Sc<sub>2</sub>TaNbO<sub>8</sub> in P2, #3, shear strain of +6.75% between the [010] and [100] directions by optB88-vdW → electron effective mass m* 2.23 m_e
Nb5C6 in P63/mcm by r2SCAN → mass per unit volume 6.741 g/cc, avg. NN distance r<sub>NN</sub> 2.212 angstrom, lattice parameter a 5.499 angstrom, c 10.10 angstrom, average distance from the C site to its 5 nearest neighbors 2.212 angstrom
EuPd<sub>2</sub>Ge<sub>2</sub> in P4/nmm, #129, +0.75% biaxial strain parallel to (110) by PBE (remark: doubtful) → DOS within ~0.2 eV of E<sub>F</sub> 1.088 states/eV per atom, spin polarisation of the electronic states near the Fermi level 55.09 %
VPt<sub>2</sub>Si<sub>3</sub> in Pmc2<sub>1</sub>, #26 by LDA → ΔE<sub>f</sub> -0.7 eV atom⁻¹
1T-HfS<sub>2</sub> in P-3m1, #164, -1% biaxial strain parallel to (0001) by PET-MAD-S 1.6+D3(BJ) (machine-learned potential) (remark: without LO-TO splitting) → highest optical phonon frequency at Γ 329 1/cm; vs measured: unstrained HfS2 (P-3m1): highest zone-centre phonon 336 cm⁻¹ (single crystal, Raman scattering)
sylvite (KCl), at 4 gigapascals by GW (G₀W₀@LDA) → theoretical E<sub>g</sub> 8.6 eV; vs measured: KCl (NaCl type, Fm-3m) at ambient pressure: band gap 8.5 eV
LaB<sub>6</sub> in Pm-3m, #221, at 5 gigapascals by PET-MAD-S 1.6 (machine-learned potential) → cell volume per atom 10 Å3/atom; vs measured: LaB6 (Pm-3m) at ambient pressure: volume 10.26 Å³/atom (diffraction)
V2SeS in P-6m2 by PBEsol (remark: not the ground state) → DOS within ~0.2 eV of E<sub>F</sub> 0.855 states/eV per atom, average Fermi velocity 1.984 10⁵ m/s, spin polarisation of the electronic states near the Fermi level 25.57 %, maximum site-projected spin moment 1.671 μB
orthorhombic perovskite BaTiO<sub>3</sub> by PBE0 → theoretical E<sub>g</sub> 4.3 eV; vs measured: BaTiO3 (tetragonal, P4mm): band gap 3.3 eV
NaAgCl<sub>2</sub> in P3m1, #156 by MACE-MPA-0 (machine-learned potential) → cell volume per atom 29 Å3/atom
SrLa in R-3m by LDA → ΔE<sub>f</sub> 0.2 eV atom⁻¹
ZrTi2Hf2N5 in R3m by r2SCAN → mass per unit volume 9.396 g/cc, avg. NN distance r<sub>NN</sub> 2.197 angstrom, lattice parameter a 3.133 angstrom, c 38.28 angstrom, average distance from the Hf site to its 6 nearest neighbors 2.230 angstrom
ordered In<sub>1.5</sub>Ga<sub>0.5</sub>O<sub>3</sub> in R3, #146, -2.4% biaxial strain parallel to (0001) by PBE → electron effective mass m* 0.17 m_e
GeSe, sheet, +3% biaxial strain in its plane by PBEsol → avg. NN distance r<sub>NN</sub> 2.498 angstrom, thickness between the outermost atoms 2.582 angstrom, min. Se–1NN distance 2.498 angstrom, largest Se–ligand distance in the first coordination shell 2.684 angstrom
Fe<sub>5</sub>Co<sub>3</sub>Mn<sub>2</sub> in P4/mmm, #123, same cell size and shape as Fe<sub>5</sub>Co<sub>3</sub>Pt<sub>2</sub> by PBEsol → avg. NN distance r<sub>NN</sub> 2.485 angstrom, average distance from the Mn site to its 12 nearest neighbors 2.613 angstrom
MnS in Cmc2<sub>1</sub>, #36, +1% uniaxial strain parallel to [001] by vdW-DF-cx → maximum site-projected spin moment 4.081 μB; vs measured: unstrained MnS (α, Fm-3m): ordered moment 5 μB (for Mn, 4.2 K)
MnZnO<sub>2</sub> in Pmc2<sub>1</sub>, #26, -2% biaxial strain parallel to (001) by PBE → largest O–ligand distance in the first coordination shell 2.056 angstrom, (001) out-of-plane strain 2.192 %
monoclinic Pb4SSeTe2 in P2/m by PBE (remark: without LO-TO splitting) → highest optical phonon frequency at Γ 148 1/cm
LaGaAl2Sb4 in Cm by PBEsol → DOS within ~0.2 eV of E<sub>F</sub> 0.086 states/eV per atom
cubic SrSnO<sub>3</sub>, at 2.5 gigapascals by PBEsol → cell volume per atom 13 Å3/atom; vs measured: SrSnO3 (Pnma) at ambient pressure: volume 13.07 Å³/atom (diffraction)
CuI, free-standing 2D crystal, ΔL/L<sub>0</sub> = +3% along the in-plane direction orthogonal to a shortest lattice vector, other dimensions clamped by PBEsol+D3(BJ) → ionization potential (IP) 4.6 eV
InAlPSb in R3m, at 3 GPa by r2SCAN → isotropic shear modulus μ (Hill approximation) 32.83 GPa, isotropic Young's modulus in the Voigt–Reuss–Hill (VRH) scheme 85.69 GPa, elastic stiffness c11 124.9 GPa, elastic stiffness c12 51.00 GPa, elastic stiffness c13 43.53 GPa
Co<sub>3</sub>NiSi<sub>8</sub> in I4/mmm, #139, +1.5% uniaxial strain parallel to [110] by PBE → cell volume per atom 13 Å3/atom
LiCu in R-3m, #166 by PBE+D3 → ΔE<sub>f</sub> -0.1 eV atom⁻¹